Computed values

At the an optimally tuned hybrid with spin-orbit coupling level, baddeleyite (zirconium dioxide) shows a calculated band gap of 5.75 eV. When it is measured, the band gap is 5.5 eV. At the DFT-r2SCAN level, Cu1 Hg2 In1 S4 in I-42m shows an average volume per atom of 23.5 Å3/atom. At the Boltzmann equation in r²SCAN+rVV10, with As's mass set to 31 level, Zn2Ge2AsP3 in C2 (temperature: 300, grain: 50, mass of: As, mass: 31.0) shows a κl,avg (300 K, BTE, r2SCAN, mass of one element modified) of 38.64 W/(m·K), a maximum directional κL at 300 K from the r2SCAN phonon Boltzmann transport equation with one element's mass modified of 40.50 W/(m·K), a r2SCAN BTE phonon thermal conductivity κph in the direction of poorest heat conduction at 300 K, with one element assigned a different mass of 36.36 W/(m·K), a ratio of maximum to minimum directional lattice thermal conductivity at 300 K from the Boltzmann transport equation with r2SCAN and an altered atomic mass for one element of 1.11, an isotopically pure average lattice thermal conductivity at 300 K (r2SCAN, BTE, one element's mass changed) of 42.36 W/(m·K) and an average frequency-normalised phonon broadening at 300 K from Boltzmann transport in r2SCAN with a modified mass for one element of 0.63 %. According to DFT-r2SCAN, Ca3Au2Ge3 in Cmcm has a bulk elastic modulus of 59 GPa. At the r²SCAN's bands fitted to HSE06's (with spin-orbit coupling) level, ZnIn2SnP4 in I-4 (temperature: 600, bands: hse06, carriers: electrons, doping: 19) shows a HSE06 band gap of the underlying bands, including spin–orbit coupling of 1.49 eV. At the HSEsol level, chalcopyrite MgSiP2 in I-42d shows a static dielectric constant κ of 9.9. According to DFT-HSE06, Ga1 Na1 Te2 in I4/mcm has a calculated direct gap Eg^dir of 1.03 eV. At the DFT-r2SCAN level, Ca1 Y1 Zn4 in Imm2 shows an average volume per atom of 20.1 Å3/atom. According to DFT-r2SCAN, the (211) surface of TaNb4Ge3 in I4/mcm has a specific surface energy of 2.10 J m⁻². At the r²SCAN+U level, Al1 Ba2 F11 V2 in P3_2 shows an average volume per atom of 13.9 Å3/atom. At the DFT-r2SCAN level, Ag2 Ge1 Mn1 S4 in I-4 shows a shear modulus G of 16 GPa and an elastic modulus of 43 GPa. According to HSE06, on the structure from r²SCAN, of the electrons alone, at long wavelengths, Ir1 Mg3 O6 in R-3 has a Δn of 0.075 and an optical index n of 2.256. At the G₀W₀@PBEsol level, Co3 Y1 in Cmcm shows a τe at 2 eV (G₀W₀, PBEsol starting point) of 4.1 fs, a hot-electron inelastic scattering length at 2 eV by G0W0 starting from PBEsol of 0.7 nm, a hot-electron inelastic scattering length at 5 eV by G0W0 starting from PBEsol of 0.4 nm, a τh at 2 eV (G₀W₀, PBEsol starting point) of 2.2 fs, a hole inelastic mean free path at 2 eV (G0W0 on top of PBEsol) of 0.2 nm and a λ_maj/λ_min for 2 eV electrons (G0W0/PBEsol) of 2.9. According to Boltzmann equation in r²SCAN, ordered In0.75Ga0.25N in Cm has a r2SCAN coherence fraction κC/(κP + κC) at 300 K of 0.11 %, a κph anisotropy ratio (max/min, 300 K, r2SCAN-BTE) of 1.20, a smallest principal value of the lattice thermal conductivity tensor at 300 K from the Boltzmann transport equation with r²SCAN of 52.48 W/(m·K), a mode-averaged phonon linewidth normalized by frequency at 300 K with the r2SCAN meta-GGA of 0.3 % and a r2SCAN BTE lattice thermal conductivity at 300 K, averaged over x, y and z of 57.31 W/(m·K). According to DFT-r2SCAN, Er2Mo2Si2C in C2/m has a ΔHf of -0.68 eV/atom. At the r²SCAN+D4 level, Cl13 F7 Sb4 in P1 shows a ΔHf of -1.45 eV/atom. At the Boltzmann equation in the hybrid HSE06, with P's mass set to 70 level, Ga2SbP in I-42d (temperature: 300, mass of: P, mass: 70.0) shows a relative coherence contribution to the lattice thermal conductivity at 300 K (BTE, HSE06, mass of one element modified) of 1.00 %, a Γ_4ph/Γ_total of heat-carrying modes (300 K, BTE, HSE06, modified mass for one element) of 8.0 %, a κL-weighted median phonon MFP at 300 K (HSE06 BTE, one element's atomic mass modified) of 186.4 nm, a HSE06 phonon BTE thermal conductivity in the a direction at 300 K with a modified mass for one atomic species of 23.44 W/(m·K), a HSE06 phonon thermal conductivity in the b direction at 300 K from Boltzmann transport theory with one element's mass artificially altered of 23.44 W/(m·K) and a c-axis lattice thermal conductivity κl at T = 300 K from Boltzmann transport with the HSE06 hybrid functional and a modified mass for one element of 21.54 W/(m·K). According to DFT-r2SCAN, MnVS3 in R-3 has a mass density of 3.79 g cm⁻³, an energy relative to competing phases of 46 meV/atom, a cohesive energy Ec of 4.39 eV/atom and an electronic DOS g(EF) of 0.40 per eV per atom. According to HSEsol, K3SbSe4 in R3c has an ion-clamped dielectric constant of 4.21, a lowest optical phonon frequency ω_opt(Γ) of 17 cm^-1 and a wavenumber of the highest vibrational mode at the Brillouin zone center with TO–LO splitting of 272 cm^-1. According to DFT-HSE06, CaGeO3 in R-3m has a ΔHf of -2.16 eV/atom. Experiment gives CaGeO3 (triclinic, P-1) a formation enthalpy of -1285.3 kJ/mol (298 K). According to DFT-r2SCAN, O1 Ti3 in P-31c has a mass density of 4.91 g cm⁻³, an energy relative to competing phases of 6 meV/atom, a cohesive energy Ec of 5.75 eV/atom and an electronic DOS g(EF) of 0.53 per eV per atom. According to DFT-r2SCAN, phi-Mn3Al10 has a mass density of 3.75 g cm⁻³, an energy relative to competing phases of -12 meV/atom, a cohesive energy Ec of 3.72 eV/atom and an electronic DOS g(EF) of 0.33 per eV per atom. As measured, it has a density of 3.708 g/cm³ (X-ray). At the DFT-HSE06 level, Ge1 In2 Mg1 N4 in I-42m shows a calculated band gap of 1.97 eV. At the r²SCAN+rVV10 level, CuAl2-type Ta2Ni shows a bulk elastic modulus of 237 GPa. At the DFT-HSE06 level, ordered In1.5Ga0.5O3 in R-3 shows a calculated band gap of 3.03 eV. At the DFT-r2SCAN level, Sc2TeSe2 in Immm shows a κL along the highest-κ direction at 300 K (r2SCAN, BTE) of 7.41 W/(m·K). According to DFT-r2SCAN, RbThF5 in Pbcm has a ΔHf of -4.08 eV/atom. At the HSE06, with r²SCAN's spin-orbit correction level, rubidium trisulfide (Rb2S3) in Cmc2_1 shows a calculated bandgap of the photodiode absorber of 2.39 eV. At the rev-vdW-DF2 level, Nd1 Pr1 Sb2 in R-3m (remark: 4f moments left out) shows a net magnetization of 0.00 μB/atom. At the Boltzmann equation in r²SCAN level, Ta3N5 in Cmcm shows a ratio of coherence conductivity κc to total lattice thermal conductivity κL at 300 K (BTE with the r2SCAN functional) of 3.00 %, a κph anisotropy ratio (max/min, 300 K, r2SCAN-BTE) of 1.50, a smallest principal value of the lattice thermal conductivity tensor at 300 K from the Boltzmann transport equation with r²SCAN of 11.06 W/(m·K), a mean ratio of phonon line width to phonon frequency at 300 K (DFT-BTE, r2SCAN) of 1.89 % and a r2SCAN direction-averaged lattice thermal conductivity κL at 300 K of 13.8 W/(m·K). At the DFT-HSE06 level, Au1 O2 Sc1 in R-3m shows a calculated direct gap Eg^dir of 2.95 eV, a mass density of 8.23 g cm⁻³ and an energy relative to competing phases of 18 meV/atom. At the HSE06+D3 level, HgGa4As4Se in R3m shows a calculated band gap of 1.14 eV.